When CsFe2AuO5 (space group Cmme) is calculated with r²SCAN+U, the total magnetic moment per atom is 0.00 μB per atom. We ran r2SCAN meta-GGA on LuHfFe₄ (space group F4̄3m) and found that its site magnetic moment (max.) is 2.49 Bohr magnetons, its magnetization is 0.93 T and its unsigned degree of spin polarisation at EF is 21 %. We ran DFT (PBE) on hexagonal vanadium disilicide and found that its formation energy per atom is -0.48 eV per atom. In the lab, it shows a formation enthalpy of -125.6 kJ/mol (hexagonal). When BaLaRu₂O₆ (space group Cmmm) is calculated with r2SCAN meta-GGA (remark: the magnetic order is undecided), the total magnetic moment per atom is 0.30 μB per atom. We ran DFT (PBE) on Ta5WC3 (space group P31m) and found that its total magnetic moment per atom is 0.00 μB per atom. When SrMg₂Bi₂ (space group P3̄m1) is calculated with r2SCAN meta-GGA, the formation energy per atom is -0.76 eV per atom. We ran r²SCAN+U on CaFeSiO₄ (space group Pnma) and found that its site magnetic moment (max.) is 3.52 Bohr magnetons, its magnetization is 0.00 T and its magnetic energy difference ΔE = E_other − EFM (lowest-energy other order) is -0.7 meV per magnetic atom. We ran r2SCAN meta-GGA on RbFeCuAs₂ (space group I4̄m2) and found that its formation energy per atom is -0.34 eV per atom. We ran HSE06 with 10% exact exchange on L21 Ru₂ZrSn (share: 10) and found that its HSE06 bandgap (10% HF exchange) is 0.07 eV. We ran DFT (PBE) on NbPtSi (space group Pnma) and found that its total magnetic moment per atom is 0.00 μB per atom. We ran DFT (PBE) on Sc₂Mn (space group I4/mcm) and found that its density is 4.03 g/cm³, its formation energy with respect to competing phases is 109 meV/atom, its cohesion energy is 4.00 eV per atom and its density of states at the Fermi level is 1.25 per eV per atom. When Li2BaSrN2 (space group P-4m2) is calculated with r2SCAN meta-GGA, the density is 3.84 g/cm³ and the cohesion energy is 3.31 eV per atom. We ran DFT (PBE) on PrPt₅ (space group P6/mmm) (remark: 4f levels left out) and found that its calculated band gap is 0.00 eV. We ran HSE06 hybrid DFT on K₂TlH₃S₃ (space group R3) and found that its calculated band gap is 3.36 eV. When CaMgVN₃ (space group Cc) is calculated with r2SCAN meta-GGA, the calculated minimum vertical gap between the valence and conduction bands is 2.55 eV. We ran DFT (PBE) on Eu₂AlF₇ (space group P2₁/c) and found that its total magnetic moment per atom is 1.40 μB per atom. When MnTiI4 (space group R-3m) is calculated with r²SCAN+U+rVV10, the volume is 34.3 Å3/atom. When He₂MoS₂ (space group P3m1) is calculated with r²SCAN+rVV10, the total magnetic moment per atom is 0.00 μB per atom. When KBeSb (space group P6₃/mmc) (start: r²SCAN) is calculated with GW (G0W0 from r²SCAN), the calculated band gap is 1.82 eV. When Sr₂CoO₂Cl₂ (space group I4/mmm) is calculated with r²SCAN+U, the formation energy per atom is -2.50 eV per atom. We ran rev-vdW-DF2 on beta-plumbous oxide and found that its volume is 19.9 Å3/atom. Experiment gives PbO (Pbcm) a volume of 19.30 Å³/atom (diffraction). We ran r2SCAN meta-GGA on protactinium carbide (space group Fm3̄m) and found that its calculated band gap is 0.00 eV. We ran PBEsol+DMFT at 600 K on AgVCl₃ (space group P6₃/mmc) (double counting: following, kelvin: 600) and found that its relative spectral weight of the magnetic ions at the poorer edge of that gap is 2 %. We ran r²SCAN+rVV10 on Ba₂Cd₃Al (space group Pmc2₁) and found that its formation energy with respect to competing phases is 25 meV/atom and its density of states at the Fermi level is 0.74 per eV per atom.